First-principles data

HgZn4Se4Te in Imm2, no. 44, (100) surface plane, 8.4 Å thick layer | AM05 | calculated electronic band gap 1.38 eV
NbSiAs in P4/nmm, no. 129, (100) surface plane, 8.7 Å thick layer | GGA-PBE | vacuum work function 4.35 eV
Cd4Se3S in Pm-3m, neutral Se-on-S antisite, 32-atom cell | RPBE+D3 | density of states N(E) averaged over approximately E_F ± 0.4 eV 0.128 states/eV per atom
CoAs in Pnma, (010) surface, 7.0 Å film | MACE-MPA-0 (machine-learned potential) | E_surf 1.19 J m-2
CdTeMoO6 in P-421m, sheet, 2 layers | r2SCAN+D3(BJ) | CBM depth below vacuum 4.88 eV
zinc blende InAs in F-43m, no. 216, (110) surface plane, 6.6 Å thick layer | r²SCAN | CBM depth below vacuum 4.36 eV; vs lab value: electron affinity = 4.9 eV (single crystal, (110) face, photoelectric threshold minus gap)
rhombohedral NaNbO3 in R3c, no. 161, (11-20) surface plane, 5.4 Å thick layer | PBE0@PBE | calculated direct gap E_g,dir 6.001 eV; vs lab value: bulk NaNbO3 (Pbcm): smallest direct gap = 4.45 eV (295 K, spectroscopic ellipsometry)
tetragonal Mn2As, (001) surface plane, 6.3 Å thick layer | GGA-PBEsol | net magnetic moment μ 1.84 Bohr magnetons per atom